vdW-DF-cx predicts that FeTaO4 (iron(III) tantalate) (F222) has a volume of 12 Å³/atom. PET-OMat-S (machine-learned potential) gives Sn2CdPbS4 (C2/m) a lowest optical phonon at the zone centre (negative if imaginary) of -42.86 cm⁻¹. r²SCAN predicts that La4Mg3Ca3 (P2/m) (remark: doubtful) has a formation energy of 0.0 eV/atom. HISS predicts that NaGaH4 (sodium tetrahydrogallate) (F-43m) has a volume of 14 Å³/atom. Experimentally, NaGaH4 (Cmcm) has a volume of 13.32 Å³/atom (diffraction).